DFT results

[SevenNet-l3i5 (machine-learned potential)] HfZrC2 (space group P4/mmm): GH = 161.0 GPa, E_Hill = 392.5 GPa, enthalpy of mixing ΔH_mix from the Fm-3m end members HfC and ZrC = 7.039 meV/atom
[PBEsol] KF (space group Fm-3m): formation energy = -2.72 eV/atom; vs experiment: formation enthalpy -134.46 kcal/mol (rock-salt)
[revPBE] BN (space group Fmm2), ultrathin sheet, layer number N = 1: calculated bandgap energy = 4.62 eV; vs experiment: BN (hexagonal, P63/mmc): band gap 5.9 eV (monolayer, 298 K, approximate value)
[SevenNet-0 (machine-learned potential)] Co3Pd (space group Imm2), (100) surface, 6.4 Å film: E_surf = 2.12 J m-2
[PBEsol] GeSb2Se4 (space group R-3m), (11-20)-oriented surface, 9.7 Å thick: DOS near EF (about ±0.2 eV) = 0.300 states/eV per atom
[SevenNet-0 (machine-learned potential)] CsBe2BO3F2 (space group R32), neutral vacancy on the fluorine sublattice, 36-atom supercell, elemental reference states: E_f = 4.75 eV
[rev-vdW-DF2] ordered Cd0.25Hg0.75Te (space group Pmm2), neutral tellurium self-interstitial, 32-atom supercell, elemental reference states (remark: doubtful: it includes the strain energy of another functional's geometry): E_f = 1.31 eV
[PBE+D3(BJ)] β-GaSe (space group P63/mmc), sheet, 1 layer: mean NN distance = 2.469 angstrom, thickness t measured between outermost atomic centres = 4.835 angstrom, unit-cell edge length a = 3.776 angstrom
[PBEsol] cubic inverse perovskite Ca3GeO: cell volume per atom = 20.5 Å³ per atom; vs experiment: volume 21.14 Å³/atom (diffraction)
[PET-OMAD-S+D3(BJ) (machine-learned potential)] W2Mo2S7Se (space group Pm): formation energy = -1.01 eV/atom
[LDA] 9R Li, neutral vacancy (site 2 of 2), simulation box of 48 atoms: DOS near EF (about ±0.4 eV) = 0.473 states/eV per atom
[BLYP] Ti4C3N (space group R-3m), (11-20)-oriented surface, 6.0 Å thick: workfunction = 2.97 eV